Calculated properties

According to r2SCANh, TaSbO4 [C2/c, monoclinic] has a theoretical minimum vertical gap between the valence and conduction bands of 3.69 eV, a theoretical energy gap including spin-orbit interaction of 3.58 eV, a mass per unit volume of 7.71 g cm⁻³ and an E_hull (compound itself excluded from the hull) of 132 meV/atom. In experiments on TaSbO4 (stibiotantalite, Pna21), the density is 7.46 g/cm³. In experiments on TaSbO4 (Pna21), the band gap is 3.7 eV (powder, diffuse reflectance).
At the DFT (r2SCAN) level, Sc3Al5O12 [Ia-3d, cubic] shows a theoretical E_gap of 4.53 eV.
At the DFT (PBEsol) level, Sr2AlRhO6(100) surface [Fm-3m, cubic] shows a surface energy of 1.29 J m⁻².
At the DFT (r2SCAN) level, HgAsP [I212121, orthorhombic] shows a formation enthalpy of 0.04 eV per atom.
According to r2SCAN0, K2Hf3O6(O2) [P21/m, monoclinic] has a formation enthalpy of -3.02 eV per atom.
According to strained cells' levels (r2SCAN, without spin-orbit coupling), HfSnSe3 [Pnma, orthorhombic] (temperature: 600, bands: hse06, carriers: electrons, doping: 19) has a deformation potential constant E_1 for electrons of 1.2 eV.
According to DFT (r2SCAN), KSrHg2Sb2 [P-3m1, trigonal] has a K_0 of 24 GPa.
According to r2SCAN+rVV10, claudetite (As2O3) [P21/c, monoclinic] (temperature: 300) has a largest principal value of the lattice thermal conductivity tensor at 300 K from r²SCAN with van der Waals interactions of 3.6 W/mK, an average lattice thermal conductivity κ_L at 300 K without isotope scattering (Boltzmann transport equation, r2SCAN) of 2.13 W/mK, a four-phonon contribution to the total scattering rate of heat-carrying phonons at 300 K (BTE, r2SCAN) of 23.0 %, a phonon mean free path at 50% cumulative lattice thermal conductivity at 300 K (BTE, r2SCAN) of 14.0 nm, a lattice thermal conductivity κ_a at 300 K from r2SCAN BTE calculations of 1.67 W/mK and a r2SCAN lattice thermal conductivity κ_L in the b direction at 300 K from the phonon Boltzmann equation of 1.14 W/mK.
According to DFT (r2SCAN), W6O15N [Pmma, orthorhombic] has a variation of reflectance R with polarisation at 555 nm of 48 points.
According to DFT (r2SCAN), HfTaMoTc [F-43m, cubic] has a mass per unit volume of 13.63 g cm⁻³, an E_hull (compound itself excluded from the hull) of 67 meV/atom, a cohesion energy of 6.85 eV per atom and a DOS at E_F of 0.71 per eV per atom.
At the HSE06+D3 level, PtAl2Te4 [I4/m, tetragonal] shows a mean atomic volume of 26.8 Å^3/atom.
At the r2SCAN, Reuss's bound at 300 K level, stillwellite-type LaSiBO5 [P31, trigonal] shows a B_R (300 K, r2SCAN) of 145.4 GPa.
According to DFT (r2SCAN), Li2HgGeSe4 [P-42m, tetragonal] has a theoretical minimum vertical gap between the valence and conduction bands of 1.23 eV. In experiments on Li2HgGeSe4 (orthorhombic, Pmn21), the band gap is 2.27 eV.
According to DFT (r2SCAN), OsIr4Ga6Ge2 [I4122, tetragonal] has a mass per unit volume of 12.73 g cm⁻³, a cohesion energy of 5.09 eV per atom and a DOS at E_F of 0.058 per eV per atom.
According to DFT (r2SCAN), AgBiSnSe3 [P3m1, trigonal] (carriers: holes, per-atom: 0.05) (remark: the doped crystal may be unstable) has a r2SCAN superconducting transition temperature at a doping of 0.05 holes per atom of 4.2 K, a superconducting T_c from an anisotropic r2SCAN calculation at a hole concentration of 0.05 per atom of 4.6 K, a r2SCAN electron-phonon coupling constant λ at a doping of 0.05 holes per atom of 0.76 and a logarithmic average frequency of the Eliashberg function α²F(ω) from r2SCAN with 0.05 doped holes per atom of 8.8 meV.
At the DFT (r2SCAN) level, ZnGa4ON4(101) surface [Imm2, orthorhombic] (remark: may be polar) shows a surface energy of 1.96 J m⁻².
At the DFT (r2SCAN) level, CsAuZn(11-20) surface [R-3m, rhombohedral] shows a surface energy of 0.33 J m⁻².
At the DFT (r2SCAN) level, Sr4BeAl7O3(BO3)8F [R3, rhombohedral] shows an electronic dielectric constant of 2.36, a minimum optical phonon frequency at q = 0 of 18 cm-1 and an ω_max(Γ) with LO–TO splitting of 1416 cm-1.
At the r2SCAN+rVV10 level, HgIn2Te3Se [P1] shows a formation enthalpy of -0.42 eV per atom.
According to r2SCAN+rVV10, LaInSb2 [P21/m] has a modulus of rigidity of 34 GPa and a Young's modulus E of 85 GPa.
According to DFT (r2SCAN), BeSiP2(130) surface [C222, orthorhombic] (remark: may be polar) has a surface energy of 1.26 J m⁻².
At the r2SCAN+rVV10 level, Cs6AuCd [Amm2] shows a formation enthalpy of -0.08 eV per atom.
According to DFT (r2SCAN), Cu5Al9TiS20 [Cm, monoclinic] has a K_0 of 94 GPa.
At the a calculation of effective masses (r2SCAN on HSE06's structure, without spin-orbit coupling) level, NaBi4Mg2O4F9 [Cmc21] shows a conduction-band density of states effective mass of 0.87 m₀, a hole DOS mass of 5.85 m₀, an average effective mass of holes of 8.33 m₀, a minimum interband spacing to the next-higher band over near-edge electron states of 0.26 eV, an effective electron mass m_n* in the direction of lowest mass of 0.45 m₀ and a maximum directional electron effective mass of 23.68 m₀.
At the DFT (r2SCAN) level, ScTe [P63/mmc] shows a charge-current spin polarization P_j (majority spin positive) of 0.00 %, a smallest principal plasma frequency of 1.73 eV, an ω_p (maximum over directions) of 2.49 eV, a resistivity × mean free path (ρλ) of 31.1 10⁻¹⁶ Ω m², a (ρλ)_min (best transport axis) of 27.3 10⁻¹⁶ Ω m² and a ρ_0λ along the worst transport axis of 42.7 10⁻¹⁶ Ω m².
At the DFT (r2SCAN) level, NaSc3S4 [R-3m, rhombohedral] shows a mass per unit volume of 3.16 g cm⁻³, an E_hull (compound itself excluded from the hull) of 7 meV/atom, a cohesion energy of 5.18 eV per atom and a DOS at E_F of 0.41 per eV per atom.
At the r2SCAN+rVV10 level, LiScAu(010) surface [Cmcm, orthorhombic] shows a work function φ of 2.65 eV.
According to Boltzmann equation in PET-MAD, on a structure that the potential relaxed and DFT didn't, with Y's mass set to 44, Y4Ni3ZrO14 [R-3m, rhombohedral] (temperature: 300, grain: 50, mass of: Y, mass: 44.0) has a MLIP-BTE ⟨κ_l⟩ at 300 K with one element assigned a different mass of 4.47 W/mK, a largest principal value of the MLIP-BTE lattice thermal conductivity tensor at 300 K after mass substitution on one element of 4.56 W/mK, a phonon thermal conductivity κ_ph in the lowest-κ direction at 300 K, from the Boltzmann equation with an ML potential and a modified mass for one element of 4.42 W/mK, a ratio of maximum to minimum directional lattice thermal conductivity at 300 K from the Boltzmann transport equation with a machine learning potential and a modified atomic mass for one element of 1.03, an isotopically pure κ_lat at 300 K (orientational average, phonon BTE, machine-learned force field, mass substitution on one element) of 4.48 W/mK and an average fractional linewidth Γ/ω at T = 300 K from the ML-potential phonon BTE with a fictitious mass for one atomic species of 4.12 %.
According to r2SCAN, at 300 K with vibrations, NaBa3Nd3Si6O20 [Ama2, orthorhombic] has a phonon-corrected volume V at 300 K from the r2SCAN meta-GGA of 15.46 Å^3/atom.
At the hybrid DFT (HSE06) level, RbTlAl2O4 [Pmn21, orthorhombic] shows a theoretical E_gap of 5.12 eV.
At the DFT (r2SCAN) level, KB6 [Pm-3m] shows a modulus of rigidity of 113 GPa and a Young's modulus E of 266 GPa.
According to DFT (r2SCAN), CdP2 [I4122] has a formation enthalpy of -0.18 eV per atom.